Computed values

Within OFR2, cobalt distannide in I4/mcm, #140 is found to have an E_form of -0.02 eV atom⁻¹. Within HSE06, Y4Zr3O12 in P1, #1 is found to have an E_form of -3.67 eV atom⁻¹. SbO2F in Cc, #9 was studied in r²SCAN, where its E_form equals -1.70 eV atom⁻¹. Zr4Os2In5 in Pbam, #55 was studied in r²SCAN, where its E_form equals -0.41 eV atom⁻¹. Within r²SCAN, Sc4Ni2In5 in P2/m, #10 is found to have an E_form of -0.54 eV atom⁻¹. Within r²SCAN+U, K2Fe2O(BO3)2 in P321, #150 is found to have an E_form of -2.20 eV atom⁻¹. Within r²SCAN+rVV10, BiInTe in Pnma, #62 is found to have an E_form of -0.30 eV atom⁻¹. MnCo2In4 in P4/mmm, #123 was studied in r²SCAN, where its E_form equals 0.05 eV atom⁻¹. pyrochlore Dy2V2O7 was studied in HSE06, where its E_form equals -3.16 eV atom⁻¹. Within r²SCAN, Fe5CoGa2 in P-4m2, #115 is found to have an E_form of -0.10 eV atom⁻¹. TaGa2 in Cmcm, #63 was studied in optB86b-vdW, where its E_form equals -0.19 eV atom⁻¹. Within r²SCAN+U, La2FeAlO6 in R-3 is found to have an E_form of -3.26 eV atom⁻¹. In experiments on CsNO3 (P31), the formation enthalpy is -118.11 kcal/mol (298 K). cesium nitrate in Pmmn, #59 was studied in HSE06+D3, where its E_form equals -1.07 eV atom⁻¹. Within r²SCAN+rVV10, Sc3InS6 in C2/c is found to have an E_form of -1.81 eV atom⁻¹. Hg2GeO4 in Pnma, #62 was studied in HSE06, where its E_form equals -0.84 eV atom⁻¹. AgSnTe2 in P4/mmm was studied in r²SCAN, where its E_form equals -0.13 eV atom⁻¹. When RhO2 (P42/mnm) is measured, the formation enthalpy is -244.9 kJ/mol (powder, 298.15 K, solid-state EMF cell). Within r²SCAN, RhO2 in P42/mnm (no spin) is found to have an E_form of -0.96 eV atom⁻¹. AlTa4Te8 in F-43m was studied in r²SCAN, where its E_form equals -0.43 eV atom⁻¹. Experiment gives YAlO3 (Pnma) a formation enthalpy of -1813.4 kJ/mol, or -3.7589 eV/atom (perovskite, 298 K). yttrium orthoaluminate perovskite was studied in PBE0, where its E_form equals -3.49 eV atom⁻¹. Within r²SCAN, Mn5SiC in Cmcm, #63 is found to have an E_form of -0.18 eV atom⁻¹. Within r²SCAN+rVV10, cubic K2LiAlF6 in Fm-3m is found to have an E_form of -3.56 eV atom⁻¹. Ho6YSe8 in Fm-3m, #225 was studied in r²SCAN+rVV10, where its E_form equals -2.10 eV atom⁻¹. TiTc in Pm-3m was studied in r²SCAN, where its E_form equals -0.53 eV atom⁻¹. Within r²SCAN, BaCaO2 in Pnma is found to have an E_form of -2.93 eV atom⁻¹.